Within M06-SX, CrIn₂SbO₈ [Cmmm, #65] is found to have a largest single-site spin moment (m_max) of 1.483 Bohr magnetons.
Within DFT-r2SCAN, InSnO2 [R-3m] is found to have a ρ × λ parallel to the c axis of 173.7 10⁻¹⁶ Ω m².
Within DFT-PBEsol, ZnInGaSe₄ [I4̄, #82] is found to have a theoretical bandgap energy of 0.95 eV.
Within DFT-PBEsol, AgAlS2 [P-4m2] is found to have an atomic volume of 20.7 Å³/atom. In experiments on AgAlS2 (P3m1), the volume is 18.14 Å³/atom (diffraction).
Within DFT-PBEsol, CuIn₂SnBi [P3m1, #156] is found to have a theoretical bandgap energy of 0.00 eV.
ZrAgGa [P6̄m2, #187] was studied in PET-OMAD-S (machine-learned potential), where its B0 equals 108 GPa.
Eu₂PdCuP₂ [P6̄m2, #187] was studied in DFT-HSE06, where its near-Fermi-level density of states (DOS, window half-width ≈ 0.2 eV) equals 0.244 states/eV per atom, its spin polarization P close to the Fermi level equals 43.65 % and its largest single-site spin moment (m_max) equals 6.929 Bohr magnetons.
CaRu₂GeAs [I4mm, #107] was studied in vdW-DF3-opt1, where its theoretical bandgap energy equals 0.00 eV.
Within DFT-PBEsol, PdSeO₄ (palladium selenate) [C2/c, #15] (uniaxial strain ∥ [100]: +3.6%) (remark: doubtful) is found to have a lattice parameter b of 6.097 Å. Experimentally, PdSeO4 (C2/c) has a = 8.171, b = 5.286, c = 8.115 Å (single crystal, single-crystal X-ray diffraction, on the paper's own axes).
Within DFT-HSE06, NbNiSi₂ [P4/nmm, #129] is found to have a C13 of 119.5 GPa, a C33 of 299.5 GPa, a C44 of 156.1 GPa, a largest single-site spin moment (m_max) of 0.547 Bohr magnetons, a VRH Poisson's ratio of 0.219 and an aggregate compressional wave velocity VP of 7.589 km/s.
Within HSEsol, Pt3Pd3Ag3CdIn2 [Cmm2] is found to have a near-Fermi-level density of states (DOS, window half-width ≈ 0.4 eV) of 0.219 states/eV per atom.
Ba2LuAsO6 [Fm-3m] was studied in DFT-r2SCAN, where its atomic volume equals 13.5 Å³/atom.